Calculated properties

DFT-r2SCAN predicts that IrPtNi₃Al₅ in P4mm (-1.2% biaxial strain in the (001) plane) has a cell length a of 2.877 Å, a cell length c of 15.17 Å, a calculated density of 9.238 g/cm^3, a ⟨d_NN⟩ of 2.519 Å, a minimum first-shell distance around Al of 2.477 Å and a distance from aluminum to the furthest atom in its first coordination sphere of 3.447 Å. DFT-PBEsol gives BaCo2Ge2 in I4/mmm a cell length a of 3.966 Å, a cell length c of 11.96 Å, a calculated density of 7.072 g/cm^3 and a ⟨d_NN⟩ of 2.509 Å. As measured, it has a = 4.086, c = 11.779 Å (X-ray diffraction). DFT-PBEsol predicts that SrPdFeAs₂ in F222 has a cell length a of 5.862 Å, a length of lattice vector b of 5.868 Å, a cell length c of 11.18 Å, a calculated density of 6.906 g/cm^3 and a ⟨d_NN⟩ of 2.615 Å. DFT-r2SCAN gives Zr₃ReAl₃Si₂ in P6̄2m (+1% uniaxial strain along [0001]) a cell length a of 6.584 Å, a cell length c of 4.152 Å, a calculated density of 6.360 g/cm^3, a ⟨d_NN⟩ of 2.657 Å, a minimum first-shell distance around Si of 2.573 Å and a distance from silicon to the furthest atom in its first coordination sphere of 2.854 Å. DFT-r2SCAN predicts that VMo₂Si₃C₆ in P3m1 has a cell length a of 3.126 Å, a cell length c of 15.98 Å, a calculated density of 4.900 g/cm^3, a ⟨d_NN⟩ of 1.919 Å, a minimum first-shell distance around Si of 1.891 Å and a distance from silicon to the furthest atom in its first coordination sphere of 1.919 Å. DFT-r2SCAN predicts that ZrNiSi in Pnma has a cell length a of 6.467 Å, a length of lattice vector b of 3.801 Å, a cell length c of 7.250 Å, a calculated density of 6.633 g/cm^3 and a ⟨d_NN⟩ of 2.471 Å. Measurements on it find a = 6.47, b = 3.815, c = 7.263 Å (quoted from experiment, on the paper's own axes). DFT-PBEsol gives CuPbF₆ in P3̄ (remark: doubtful) a cell length a of 5.239 Å, a cell length c of 14.73 Å, a calculated density of 5.473 g/cm^3 and a ⟨d_NN⟩ of 1.998 Å. DFT-r2SCAN predicts that In4PAsSb2 in Aem2 (at 1.5 GPa) has a cell length a of 8.824 Å, a length of lattice vector b of 8.800 Å, a cell length c of 12.39 Å, a calculated density of 5.582 g/cm^3, a ⟨d_NN⟩ of 2.632 Å and a minimum first-shell distance around As of 2.618 Å. r2SCAN+rVV10 predicts that HfSn₂S₃Se₃ in R3 has a cell length a of 6.483 Å, a cell length c of 18.39 Å, a calculated density of 5.574 g/cm^3 and a ⟨d_NN⟩ of 2.585 Å. DFT-HSE06 predicts that Mg₂AlSbN₄ in Pmn2₁ (+0.75% uniaxial strain along [001]) has a cell length a of 6.475 Å, a length of lattice vector b of 5.826 Å, a cell length c of 5.316 Å, a calculated density of 4.197 g/cm^3, a ⟨d_NN⟩ of 1.948 Å and a minimum first-shell distance around Mg of 2.060 Å. DFT-HSE06 gives Be4Zn2Se5Te in P3m1 a cell length a of 3.816 Å, a cell length c of 18.93 Å, a calculated density of 4.793 g/cm^3, a ⟨d_NN⟩ of 2.286 Å, a minimum first-shell distance around Te of 2.380 Å and a distance from tellurium to the furthest atom in its first coordination sphere of 2.627 Å. DFT-r2SCAN gives La₄Ga₃Sn in Pmm2 a cell length a of 4.301 Å, a length of lattice vector b of 4.673 Å, a cell length c of 11.64 Å, a calculated density of 6.271 g/cm^3 and a ⟨d_NN⟩ of 2.999 Å. DFT-HSE06 gives KVCl₆ in F4̄3m (+1% uniaxial strain along [111]) a cell length a of 9.896 Å, a calculated density of 2.075 g/cm^3, a ⟨d_NN⟩ of 2.402 Å, a minimum first-shell distance around K of 3.491 Å, a distance from potassium to the furthest atom in its first coordination sphere of 3.522 Å and a strain averaged over the two transverse directions of -0.298 %. r2SCAN+D3(BJ) predicts that C₁₆H₂₈CuN₂O₂ in C2/c has a cell length a of 11.03 Å, a length of lattice vector b of 9.628 Å, a cell length c of 15.94 Å, a calculated density of 1.357 g/cm^3, a ⟨d_NN⟩ of 1.140 Å and a β (conventional cell) of 96.04 deg. DFT-PBEsol gives CaZnSn in P63/mmc a cell length a of 4.557 Å, a cell length c of 7.905 Å, a calculated density of 5.236 g/cm^3 and a ⟨d_NN⟩ of 2.851 Å. DFT-r2SCAN predicts that TiRh₄ZnCdAl in P4mm has a cell length a of 4.304 Å, a cell length c of 12.37 Å, a calculated density of 9.626 g/cm^3, a ⟨d_NN⟩ of 2.631 Å, a minimum first-shell distance around Ti of 2.623 Å and a distance from titanium to the furthest atom in its first coordination sphere of 3.203 Å. DFT-r2SCAN gives PbHfSiO₅ in C2/c (+0.75% biaxial strain in the (100) plane) a cell length a of 6.919 Å, a length of lattice vector b of 9.272 Å, a cell length c of 7.549 Å, a calculated density of 7.469 g/cm^3, a ⟨d_NN⟩ of 1.822 Å and a minimum first-shell distance around O of 1.637 Å. DFT-PBEsol predicts that NiSnBiSb in Pm has a cell length a of 7.182 Å, a length of lattice vector b of 4.159 Å, a cell length c of 7.691 Å, a calculated density of 7.346 g/cm^3, a ⟨d_NN⟩ of 2.566 Å and a β (conventional cell) of 90.21 deg. rev-vdW-DF2 predicts that InSnGaF₆ in P3 has a cell length a of 5.764 Å, a cell length c of 5.079 Å, a calculated density of 4.741 g/cm^3 and a ⟨d_NN⟩ of 2.040 Å. DFT-PBEsol gives CaMg₆La in P6̄m2 a cell length a of 6.834 Å, a cell length c of 5.250 Å, a calculated density of 2.540 g/cm^3 and a ⟨d_NN⟩ of 3.258 Å. DFT-HSE06 gives Cs₃TaO₄ in I4̄2m a cell length a of 6.212 Å, a cell length c of 11.58 Å, a calculated density of 4.783 g/cm^3 and a ⟨d_NN⟩ of 2.279 Å. DFT-r2SCAN gives Sc2FeAlC in P4/mmm a cell length a of 4.545 Å, a cell length c of 3.639 Å, a calculated density of 4.081 g/cm^3, a ⟨d_NN⟩ of 2.219 Å, a minimum first-shell distance around Fe of 1.820 Å and a distance from iron to the furthest atom in its first coordination sphere of 1.820 Å. DFT-PBEsol predicts that InGeP in R3m has a cell length a of 3.580 Å, a cell length c of 17.87 Å, a calculated density of 5.488 g/cm^3 and a ⟨d_NN⟩ of 2.620 Å. DFT-PBEsol predicts that HgN₂ in C2/m has a cell length a of 3.405 Å, a length of lattice vector b of 5.774 Å, a cell length c of 7.829 Å, a calculated density of 4.951 g/cm^3, a ⟨d_NN⟩ of 1.851 Å and a β (conventional cell) of 94.88 deg.